First-principles data

Calculations on Hf2ZrSe2Te4 (P3m1) (-1.6% uniaxial deformation along [11-20]) with HSE06+D3(BJ) yield a volume of 26 A^3/atom.

With DFT (r2SCAN), we obtain for MgZnSe2 (R3m) (-3.6% (0001) biaxial strain) a volume of 23 A^3/atom.

Calculations on HfCoNiSi2 (I-4m2) with hybrid DFT (HSE06) yield a volume of 14 A^3/atom.

With DFT-LDA, we obtain for Ba2ZnF6 (P-3m1) (+1.5% uniaxial deformation along [0001]) a volume of 13 A^3/atom.

With AM05, we obtain for BeO (P4_2/mnm) a volume of 7 A^3/atom. In experiments on it, the volume is 6.97 Å³/atom (diffraction).

Calculations on LiTlS2 (P-4m2) with TM yield a volume of 23 A^3/atom.

With rVV10, we obtain for GaBrI2 (C2/m) a volume of 39 A^3/atom.

With PET-MAD-S 1.6 (machine-learned potential), we obtain for LaIrZn (P-6m2) (+2.4% uniaxial deformation along [1-100]) a volume of 22 A^3/atom.

With r2SCAN-L, we obtain for TaNbAsP (Pmm2) (-3% (001) biaxial strain) a volume of 16 A^3/atom.

Calculations on Ta2SiC (P6_3/mmc) with DFT (r2SCAN) yield a volume of 14 A^3/atom.

Calculations on anti-ThCr2Si2-type Er2BiO2 with DFT (r2SCAN) yield a volume of 20 A^3/atom.

Calculations on CaIn2O4 (Fd-3m) (-2.4% (001) biaxial strain) with SevenNet-0 (machine-learned potential) yield a volume of 15 A^3/atom.